First-principles data

DFT (PBEsol) predicts that Ni in Fm-3m has an elastic modulus C44 of 153.3 GPa, a largest on-site spin moment of 0.624 μ_B, a Hill-averaged Poisson ratio of 0.293, a polycrystalline longitudinal sound velocity of 6.380 km/s, a transverse acoustic velocity v_T in polycrystalline form of 3.451 km/s and a θ_D from the mean sound velocity of 525.8 K. In the lab, Ni (Fm-3m) shows a C44 of 124.2 GPa (single crystal, 300 K), an ordered moment of 0.62 μB (for Ni, neutron scattering), a Poisson's ratio of 0.312 (polycrystal, 293 K, soft), a longitudinal speed of sound of 5.63 km/s (from measured elastic properties), a transverse speed of sound of 2929 m/s (293 K, unmagnetised, soft) and a Debye temperature of 450 K (low-temperature value).

SevenNet-l3i5+D3(BJ) (machine-learned potential) gives InAlO₃ in R3c, No. 161 an elastic modulus C44 of 89.83 GPa, an ω_max(Γ) of the simulation cell of 689.2 cm⁻¹, a Hill-averaged Poisson ratio of 0.264, a polycrystalline longitudinal sound velocity of 7.051 km/s, a transverse acoustic velocity v_T in polycrystalline form of 3.993 km/s and a θ_D from the mean sound velocity of 606.9 K.